Calculated properties

## MgY2Te4 in P-6m2, -1% biaxial strain parallel to (0001)
MACE-MPA-0 (machine-learned potential) results
minimum optical phonon frequency ω_min at the Γ point (imaginary modes negative): 30.44 cm-1

## SnSi5Ge6 in Cm, +1% uniaxial strain parallel to [010]
MACE-MPA-0 (machine-learned potential) results
atomic volume: 23 Å3/atom

## BaHgFeAs2 in F222
DFT-PBE results
maximum spin magnetic moment on a single atom: 2.897 μ_B

## TiMoCo in Ima2, +2.4% biaxial strain in the (100) plane
DFT-PBEsol results
cell parameter a: 4.700 Å
unit cell dimension b: 5.983 Å
c-axis lattice parameter: 6.015 Å
density: 7.963 g/cm3
average nearest-neighbour interatomic distance: 2.477 Å
minimum first-shell distance around Mo: 2.542 Å

## cubic Laves phase SrPd2, in the unit cell of SrRh2
PBEsol+SOC results
DOS within ~0.2 eV of E_F: 0.476 states/eV per atom

## wurtzite Si0.5Ge0.5
DFT-PBEsol results
VRH shear modulus G: 57.13 GPa
Hill Young's modulus E_H: 138.9 GPa
relative energy vs. the P3m1 polymorph: 11.16 meV per atom
Voigt-Reuss-Hill Poisson ratio ν_VRH: 0.216
Vickers hardness (empirical model): 8.626 GPa

## LaAgZnAs2 in P3m1
DFT-PBE results
minimum optical phonon frequency ω_min at the Γ point (imaginary modes negative): 62.86 cm-1

## Cd2ZnCl6 in P-3m1, +1.5% uniaxial strain parallel to [11-20]
r²SCAN+D3(BJ) results
mean lateral strain ε_lat: -0.491 %

## ZrSnS4 in P-3m1
PBE+D3(BJ) results
computed minimum vertical band gap: 1.529 eV

## ordered NbS1.5Se0.5 in P-6m2, ordered P3m1 structure with 15% unlike-atom pairs
vdW-DF-C09 results
remark: doubtful: it includes the strain energy of another functional's geometry
E − E(P3m1 order, 20% unlike pairs): 4.796 meV per atom

## CdSnO3 in R32
MACE-MPA-0 (machine-learned potential) results
bulk modulus B: 138 GPa
experiment: CdSnO3 (phase not stated): bulk modulus = 185 GPa

## tetragonal perovskite SrHfO3, -1.5% biaxial strain parallel to (001)
HSEsol results
computed minimum vertical band gap: 5.686 eV
experiment: SrHfO3 (Pnma): band gap = 6.1 eV (film, spectroscopic ellipsometry)